Simulation summary

ScAgCd2 in Fm-3m, +1.6% biaxial strain in the (111) plane, other dimensions held by HSEsol => density of states within about 0.2 eV of the Fermi energy 0.389 states/eV per atom, ⟨vF⟩ 6.695 10⁵ m/s, strain energy 6.132 meV atom⁻¹, mean in-plane normal stress in the tension-positive convention 3.072 GPa
Cu2Ni3Sn2 in #166, cell parameters taken from Au2Ni3Sn2 by PBEsol => density of states within about 0.2 eV of the Fermi energy 0.524 states/eV per atom
AgAuO2 in #53 by HSE12s+SOC => V/N 14.7 Å³ per atom
MoSi8TiW2 in #65 by HSE06 => calculated Eg 0.00 eV
H6LaRh in #166 by HSE06 => elastic constant C13 36.99 GPa, elastic constant C33 110.6 GPa, elastic constant C44 40.84 GPa, Poisson's ratio (Voigt–Reuss–Hill average) 0.227, longitudinal wave velocity of the polycrystalline aggregate 4.852 km/s, transverse wave speed cT in a polycrystalline solid 2.884 km/s
HgTlBiSnBr4 in Cm by HSEsol (remark: doubtful) => harmonic average of the effective mass of holes over crystal directions 0.373 m_0
Ba4Ge3O10 in I4/mmm, -1.5% uniaxial strain along [110] by r²SCAN => strain energy 2.482 meV atom⁻¹, uniaxial stress (tension positive) -4.076 GPa
calcium stannate in #74 by SevenNet-0 (machine-learned potential) => V/N 13.0 Å³ per atom; vs experiment: CaSnO3 (Pm-3m): volume = 10.97 Å³/atom (diffraction)
Mg2SiO4 in P-3m1, +1% biaxial strain in the (0001) plane by r²SCAN => V/N 10.5 Å³ per atom; vs experiment: unstrained Mg2SiO4 (Pnma): volume = 10.36 Å³/atom (295 K, diffraction)
ordered AgI0.5Cl0.5 in #123 by HSE06 => calculated Eg 1.74 eV
ordered Hg0.5Cd0.5Se0.75Te0.25 in #115 by PBEsol => elastic constant C44 20.74 GPa, Poisson's ratio (Voigt–Reuss–Hill average) 0.367, longitudinal wave velocity of the polycrystalline aggregate 3.142 km/s, transverse wave speed cT in a polycrystalline solid 1.441 km/s, Debye temperature from elastic constants 155.8 K
ordered Cs0.25K0.25Rb0.5MgAs in #107 by vdW-DF2 => effective mass of electrons 0.11 m_0
LaNiSi2 in #166 by HSE06 (remark: without LO-TO splitting) => highest optical phonon frequency at Γ 333 1/cm
MnO3Sr2 in #71, uniaxial [010] strain of +1% by SevenNet-0 (machine-learned potential) => lowest optical phonon frequency at Γ (imaginary shown as negative) 75.12 1/cm
boron monoselenide in #166, ε_biax = -1% in the (0001) plane by r2SCAN+D3(BJ) => unit-cell parameter a 3.219 Å, c lattice constant 21.24 Å, crystal density 4.695 g/cm³, mean NN distance 1.878 Å, min. Se–1NN distance 2.076 Å, maximum first-shell bond length around selenium 2.076 Å
Ba2Sr2Zn in #123 by HSE06 (remark: doubtful: it includes the strain energy of another functional's geometry) => formation energy -0.01 eV/atom